With PET-OMat-S (machine-learned potential), we obtain for CrTiWN3 (chromium titanium tungsten nitride) [P3m1] a volume of 9.5 Å3/atom.
With PBEsol+U, we obtain for Pb2TiSnO6 (lead titanium tin oxide) [P4/mmm] a calculated VBM–CBM gap of 2.35 eV.
With DFT-PBE, we obtain for Cd5SSe2Te2 [R3m] (biaxial ε∥ = -4.5%, (0001) plane) a volume of 29.8 Å3/atom.
With HSE06@PBE, we obtain for La3YO6 (lanthanum yttrium oxide) [P3m1] (-1% [1-100] uniaxial strain) a calculated smallest valence-to-conduction band gap at the same k-point of 5.944 eV.
Calculations on intermetallic Co3PdFe2 [P3m1] with MACE-MPA-0 (machine-learned potential) yield a formation enthalpy of 0.11 eV per atom.
With BLYP, we obtain for Bi7Sb (bismuth antimonide) [R3m] (-2% [0001] uniaxial strain) (remark: doubtful: it relaxed to a cell whose proportions differ from the given one's by over 8%) a volume of 41.7 Å3/atom.
With DFT-PBEsol, we obtain for half-Heusler titanium nickel tin a calculated VBM–CBM gap of 0.45 eV.
With DFT-PBE, we obtain for C54 TiSi2 [Fddd] (-1% biaxial strain in the (001) plane) a longest Si–X distance (X = first-shell neighbor) of 2.773 angstrom and a lattice strain perpendicular to the (001) planes of 0.248 %.
With PBE+D3(BJ), we obtain for Hf2TaS5Se [P3m1] (+3% uniaxial strain along [1-100]) a density of electronic states g(E) within roughly 0.2 eV on either side of the Fermi level of 0.293 states/eV per atom, a strain energy of 7.586 meV per atom and a tension-positive uniaxial stress of 3.936 GPa.
Calculations on zinc tungstate [C2/c] with DFT (LDA) yield a volume of 10.9 Å3/atom. In the lab, ZnWO4 (P2/c) shows a volume of 11.03 Å³/atom (diffraction).
With DFT-r2SCAN, we obtain for fluorite-type SnO2 [Fm-3m] a volume of 10.9 Å3/atom. Measurements on SnO2 (P42/mnm) find a volume of 11.91 Å³/atom (diffraction).
With DFT-PBE, we obtain for Ir2Pd2Si3Ge [Pm] a density of electronic states g(E) within roughly 0.2 eV on either side of the Fermi level of 0.190 states/eV per atom.
With DFT-PBEsol, we obtain for Pb3HfNb2O9 (lead hafnium niobium oxide) [Cmmm] ((001) plane strained biaxially by +1%, remaining dimensions unchanged) a density of electronic states g(E) within roughly 0.4 eV on either side of the Fermi level of 0.318 states/eV per atom, a strain energy of 3.408 meV per atom and an average in-plane stress (tensile positive) of 4.281 GPa.
With DFT-PBEsol, we obtain for Pb4SnS2Te3 [C2/m] (biaxial ε∥ = -0.5%, (001) plane) a lattice parameter a of 13.76 angstrom, a unit cell dimension b of 6.205 angstrom, a length of lattice vector c of 9.783 angstrom, a density ρ of 7.806 g cm⁻³, a mean nearest-neighbor separation of 2.980 angstrom and a shortest Te nearest-neighbour distance of 3.102 angstrom.
With DFT-PBEsol, we obtain for silica [Fd-3m] (+2.4% axial strain along [111] at fixed cross-section) a strain energy of 7.626 meV per atom and a tension-positive uniaxial stress of 5.985 GPa.
Calculations on zirconium carbosulfide MAX phase [P63/mmc] with MACE-MPA-0 (machine-learned potential) yield a volume of 15.5 Å3/atom. As measured, it has a volume of 15.12 Å³/atom (diffraction).